When CuLa2Si3 (No. 187) (with the lattice vectors of La2AgSi3) is calculated with DFT-LDA (remark: doubtful), the electronic density of states near the Fermi level (within about 0.2 eV) is 0.590 states/eV per atom. We ran DFT (PBEsol) on Al3InAs2Sb2 (No. 6) and found that its aggregate compressional wave velocity VP is 4.651 km s⁻¹, its transverse elastic wave velocity in the polycrystal is 2.558 km s⁻¹ and its Debye temperature from elastic constants is 282.6 K. When CuPt2Ta (No. 47) is calculated with EAM (force field), the minimum optical phonon frequency ω_min at the Γ point (imaginary modes negative) is 37.93 cm⁻¹. We ran r2SCAN meta-GGA on SnMo3W3Ge (No. 146) (with the lattice vectors of Nb3Mo3SnGe) and found that its mean NN distance is 2.589 Å and its mean W-site bond distance (CN = 14) is 2.971 Å. When CdTlNaTe2 (No. 12) is calculated with r2SCAN meta-GGA, the minimum optical phonon frequency ω_min at the Γ point (imaginary modes negative) is 24.65 cm⁻¹. In the lab, unstrained NiGe (Pnma) shows a volume of 13.40 Å³/atom (diffraction). When MnP-type NiGe ((001) in-plane biaxial strain of -3%) is calculated with MACE-MPA-0 (machine-learned potential), the mean atomic volume is 13.4 A^3/atom. We ran HSE06 hybrid DFT on Ca4OS3 (No. 31) (+3.6% shear, axes [100] and [010]) and found that its computed E_gap is 3.90 eV. We ran DFT (PBEsol) on CdPb4STe4 (No. 166) (+1.6% biaxial strain in (0001), no Poisson relaxation) and found that its computed E_gap is 0.51 eV. We ran HLE17 on Al2Co3Ge2 (No. 71) (with the lattice vectors of Co3Ga2Ge2) and found that its electronic density of states near the Fermi level (within about 0.2 eV) is 0.529 states/eV per atom. We ran r²SCAN+rVV10 on Ge2SeTe (No. 160) (+3% [1-100] uniaxial strain, lateral dimensions fixed) (remark: without LO-TO splitting) and found that its ω_max(Γ) is 211 cm⁻¹. We ran r2SCAN meta-GGA on Cd4Se2STe (No. 6) and found that its mean atomic volume is 29.4 A^3/atom. We ran HSE06 hybrid DFT on Au3Sr2Ge (No. 166) ((0001) in-plane biaxial strain of -0.75%) (remark: without LO-TO splitting) and found that its ω_max(Γ) is 148 cm⁻¹. We ran r2SCAN meta-GGA on Nb5Fe (P4/mmm) and found that its minimum optical phonon frequency ω_min at the Γ point (imaginary modes negative) is 67.42 cm⁻¹. When WMo7 (I4/mmm) is calculated with r2SCAN meta-GGA, the mean atomic volume is 15.7 A^3/atom. When LaTiSi3 (P63/mmc) is calculated with r2SCAN meta-GGA, the mean atomic volume is 19.3 A^3/atom. We ran DFT (PBEsol) on Ba3Sb2 (P-3m1) and found that its bulk modulus is 29 GPa. When Heusler InNi2Sc is calculated with RPA@r²SCAN, the E_f is -0.47 eV per atom. We ran GFN1-xTB (tight binding) on InGa4As5 (No. 119) and found that its bulk modulus is 59 GPa. When PtTiZr2Si4 (No. 6) is calculated with DFT (PBEsol), the computed E_gap is 0.00 eV. We ran WC on Mn2GaB6 (R-3m) (on the lattice of Al2GaB6) and found that its net magnetic moment μ is 0.60 Bohr magnetons per atom. We ran PET-MAD-S 1.6 (machine-learned potential) on InGa5ScP7 (R3m) (remark: doubtful: the cell is unstable against strain in DFT) and found that its stiffness matrix element C11 is 125.7 GPa, its stiffness matrix element C12 is 50.91 GPa, its stiffness matrix element C13 is 39.17 GPa, its stiffness matrix element C33 is 154.8 GPa and its stiffness matrix element C44 is -14.76 GPa. When Mg2CaNP (No. 123) is calculated with r2SCAN meta-GGA, the density ρ is 2.684 g/cm^3, the mean NN distance is 2.319 Å, the unit-cell edge length a is 4.181 Å, the lattice parameter c is 4.730 Å and the mean P-site bond distance (CN = 12) is 3.090 Å. When AlScB4 (No. 191) (1:1 superlattice) is calculated with r2SCAN meta-GGA, the room-temperature resistivity is 7.7 uOhm cm. When LaInSe2 (R-3m) is calculated with M06-SX, the computed E_gap is 1.40 eV.